Simulation summary

PET-OMat-S (machine-learned potential) predicts that alpha-magnesium sesquicarbide (-1% isotropic strain within the (001) plane) has an energy difference ΔE with respect to the unstrained lattice of 1.510 meV atom⁻¹ and a mean in-plane stress (negative in compression) of -1.883 GPa.
vdW-DF-cx predicts that barium lanthanum palladium phosphide (BaLaPd2P2) in P-3m1 (-2.4% isotropic strain within the (0001) plane) has a N(E) within ~0.2 eV of EF of 0.275 states/eV per atom.
r2SCAN+D3(BJ) predicts that Al6Se5S in P3m1 has a c13 of 9.26 GPa, a c33 of 32.76 GPa, a c44 of 8.30 GPa and a νH of 0.248.
r2SCAN meta-GGA predicts that Pb2RuTaO6 in P4/mmm (-2% biaxial strain in the (110) plane) has a unit cell dimension a of 4.021 Å, a lattice constant c of 7.861 Å, a density of 10.36 g/cm3, a nearest-neighbor distance averaged over all atoms of 2.115 Å, a shortest Pb nearest-neighbour distance of 2.656 Å and a largest Pb–ligand distance in the first coordination shell of 2.977 Å.
r2SCAN+rVV10 predicts that LaScPtPdZn4 in Amm2 has a ΔEf of -0.61 eV per atom.
HSE06 hybrid DFT gives titanium aluminum oxide (TiAlO3) in R-3 a highest spin moment of any atom of 0.859 μB.
r2SCAN meta-GGA gives Cd3Hg5Se4Te4 in R3m a ΔEf of -0.36 eV per atom.
HSE06 hybrid DFT predicts that the La-Ni-Ga-Al compound La2Ni4GaAl3 in P-4m2 has a mean atomic volume of 17.5 Å^3/atom.
TM predicts that MnGa2BiO8 in Cmmm has a net spin moment of 0.17 μB per atom.
rVV10 gives C20H28Cl2O4 in P21/c a density of 1.380 g/cm3, a nearest-neighbor distance averaged over all atoms of 1.196 Å, a cell parameter along the b axis of 13.79 Å, a lattice constant c of 11.21 Å, a β (conventional cell) of 112.0 ° and a mean first-shell distance at the Cl site of 1.751 Å.
PET-OMat-S (machine-learned potential) predicts that sodium lanthanum chloride (Na3LaCl6) in R3 has a mean atomic volume of 28.5 Å^3/atom.
TPSSh predicts that Mg6Te5Se in C2/m (-3.6% uniaxial strain along [010], other dimensions held) has a calculated bandgap energy of 1.08 eV.
BEEF-vdW predicts that the Zr-Sn compound Zr3Sn in I-4 has a N(E) within ~0.4 eV of EF of 1.093 states/eV per atom.
HSE06 hybrid DFT gives calcium zirconium selenide (CaZrSe3) in Pnma (with the lattice vectors of SrZrSe3) a calculated Eg (direct) of 1.247 eV.
DFT (PBEsol) predicts that the Ir-Co-Ni-Al compound IrCo2Ni2Al5 in R3m has a ΔEf of -0.67 eV per atom.
RPA@r2SCAN predicts that NbIr2Al5 in I4/mmm has a ΔEf of -0.68 eV per atom.
DFT (PBEsol) gives Ba2HfGeO6 in P4/mmm a ΔEf of -2.82 eV per atom.
MACE-MPA-0 (machine-learned potential) predicts that the Fe-In compound FeIn2 in Fddd (remark: not the ground state) has a ΔEf of 0.34 eV per atom.
r2SCAN meta-GGA predicts that the Fe-Cu-In compound FeCu12In3 in P4/mmm has a net spin moment of 0.18 μB per atom.
r2SCAN meta-GGA gives the Cr-Pd-Ag compound CrPd2Ag in P4/mmm (under 8 GPa) a N(E) within ~0.2 eV of EF of 0.618 states/eV per atom, an average vF of 4.281 10⁵ m/s, an electron spin polarization in an energy window around EF of 61.37 %, a highest spin moment of any atom of 3.593 μB and a mL (most magnetic element) of 0.013 μB.
DFT (PBEsol) gives the Nb-Ni-Pt compound Nb6Ni3Pt in Amm2 (under 8 GPa) a mean atomic volume of 14.5 Å^3/atom.
r2SCAN meta-GGA predicts that brookite titanium dioxide in Pbca (+5.4% [001]/[100] shear strain) has an electron band mass of 1.38 m_0. Experiment gives unstrained TiO2 (anatase, I41/amd) an electron mass of 1 m_e (single crystal).
DFT (PBEsol) predicts that SbAlPAs in Pmm2 has a ΔEf of 0.03 eV per atom.
DD-RSH-CAM predicts that chalcopyrite AgAlSe2 in I-42d (-1% biaxial strain in the (001) plane) has a calculated Eg (direct) of 2.695 eV. Experiment gives unstrained AgAlSe2 (I-42d) a band gap of 2.55 eV.